crystal; space group; method; V/N [Å³/atom]; measured
ScTaB4; #71; DFT (r2SCAN); 9.4; -
Li5Si2B12; P21/m; DFT (r2SCAN); 10.6; -
YZrRu; Pnma; DFT-PBEsol; 21.4; -
CaCo2As2; #139; DFT (r2SCAN); 16.2; -
PtTe2; #166; r2SCAN+rVV10; 27.2; PtTe2 (P-3m1): volume 24.43 Å³/atom (diffraction)
Mo3S4; R-3; r2SCAN+rVV10; 19.0; volume 18.99 Å³/atom (diffraction)
HgZnGeS4; #82; DFT (r2SCAN); 22.5; -
CsSiCl3; #160; r2SCAN+rVV10; 31.1; -
AgPtAuO4; #10; DFT (r2SCAN); 16.1; -
Au2In4Bi; #166; DFT (r2SCAN); 25.8; -
LaGeTaO6; #149; DFT (r2SCAN); 13.2; -
CaTa3ON5; #144; hybrid DFT (HSE06); 12.1; -